{"formula": "ZnIn(AsO4)F2", "sg": "#33", "xc": "r²SCAN", "volume [Å³/atom]": 12.3}
{"formula": "InSiPS", "sg": "Pmn21", "xc": "r²SCAN+rVV10", "volume [Å³/atom]": 23.5}
{"formula": "YbW4C4", "sg": "#87", "xc": "r²SCAN", "volume [Å³/atom]": 12.4}
{"formula": "HfSnS4", "sg": "#10", "xc": "HSE06+D3", "volume [Å³/atom]": 21.7}
{"formula": "SrCdO2", "sg": "#166", "xc": "r²SCAN", "volume [Å³/atom]": 20.1}
{"formula": "La5Zn2O2", "sg": "#46", "xc": "r²SCAN+rVV10", "volume [Å³/atom]": 26.0}
{"formula": "pyrite-type PtP2", "xc": "r²SCAN", "volume [Å³/atom]": 15.6, "measured": "volume 15.40 Å³/atom (diffraction)"}
{"formula": "LaNb3O6", "sg": "#189", "xc": "r²SCAN", "volume [Å³/atom]": 13.6}